| crystal | symmetry | case | method | remark | computed bandgap energy [eV] | expt. |
|---|---|---|---|---|---|---|
| B2 MgAu | Pm-3m | - | RPBE+D3 | - | 0.00 | - |
| Cd2SeTe | Pmc2_1 | - | DFT-HSE06 | - | 1.46 | - |
| Br3Cl3Cs2Ti | R3m | - | DFT-HSE06 | - | 2.87 | - |
| N4Si2Zr | Pm | - | r2SCAN+rVV10 | - | 2.49 | - |
| CsCl-type MnV | - | (110) slab, 10.2 Å film | DFT-PBEsol | doubtful | 0.00 | - |
| rutile TiO2 | P42/mnm | (110) surface, 13.0 Å film | PBE+U | - | 2.42 | bulk TiO2 (rutile, P42/mnm): band gap 3.02 eV (indirect) |
| Cs2F6MoTl | Fm-3m | - | HSE06@PBE | - | 3.46 | - |
| AgCs4LiO8V2 | Cm | - | PBE0 | - | 5.39 | - |
| STeW | P6_3mc | nanosheet, 4 layers | HSEsol | - | 0.00 | - |
| BeCaPb2Ti | P4/nmm | - | DFT-PBE | - | 0.00 | - |
| PtSSe2SiTe | Cm | nanosheet, 1 layer | PBE+D3(BJ) | - | 0.70 | - |
| Be2Mn | P6_3/mmc | (10-10) slab, 7.1 Å film | DFT-PBE | doubtful | 0.00 | - |
| GeMgN2 | P3m1 | (11-20) slab, 6.4 Å film | DFT-HSE06 | - | 2.25 | GeMgN2 (Pna21): band gap 4.28 eV (film, optical transmittance) |
| Al2O3 | R3m | - | PBE+D3 | - | 4.16 | Al2O3 (phase not stated): band gap 8.8 eV (direct) |
| AlN3Sc2 | I4/mmm | (001) slab, 19.6 Å film | DFT-r2SCAN | - | 0.54 | - |
| AlGaInP3 | P3m1 | (11-20) slab, 6.0 Å film | DFT-PBE | - | 0.66 | - |
| Al2As5In3 | R3m | (11-20) slab, 4.2 Å film | HSE03 | - | 2.21 | - |
| As4In5P | R3m | - | rev-vdW-DF2 | - | 0.00 | - |
| N2OSiTi | Cc | - | DFT-HSE06 | - | 3.81 | - |
| LaLuO3 | P3m1 | (11-20) slab, 3.8 Å film | HSE06@PBE | - | 4.44 | LaLuO3 (Pnma): optical gap 5.6 eV (at an unstated temperature, on a single crystal) |
| Al3As6Ga2In | Cm | - | PBE0@PBE | - | 2.25 | - |
| 1T-PtSe2 | P-3m1 | sheet, 5 layers | DFT-PBEsol | - | 0.00 | PtSe2 (1T monolayer, P-3m1): band gap 1.9 eV (monolayer, film, 8.5 K, scanning tunneling spectroscopy) |
| GaAlAsSb | R3m | (11-20) surface, 6.3 Å film | DFT-PBEsol | - | 0.00 | - |
| Pt6S5SeTe6 | P31m | - | DFT-r2SCAN | - | 0.00 | - |
| BaSrZrSnO6 | Pmmm | - | HSE06@PBE | - | 5.41 | - |
| Al3As2P | I-4m2 | - | DFT-PBEsol | - | 1.33 | - |
| B1 CsI | - | (001) slab, 7.6 Å film | DFT-HSE06 | - | 4.91 | bulk CsI (CsCl type, Pm-3m): band gap 6.1 eV |
| antiperovskite Ca3OSn | - | - | r2SCAN+rVV10 | doubtful: so small a gap may close between the k-points | 0.06 | - |
| Cs4P3Sb3 | Cm | - | HSE06@PBE | - | 0.97 | - |
| Al3CuLa | I4mm | (100) slab, 4.3 Å film | DFT-PBE | - | 0.00 | - |
| tetragonal O3SrTi | - | - | DFT-PBEsol | - | 1.82 | band gap 3.2 eV (single crystal, 4.2 K, spectroscopic ellipsometry) |
| Bi2EuMg2 | P-3m1 | (0001) slab, 15.3 Å film | r2SCAN+D4 | doubtful: so small a gap may close between the k-points | 0.06 | bulk Bi2EuMg2 (P-3m1): band gap 0.3 eV (powder, thermal gap from Arrhenius fit of intrinsic resistivity) |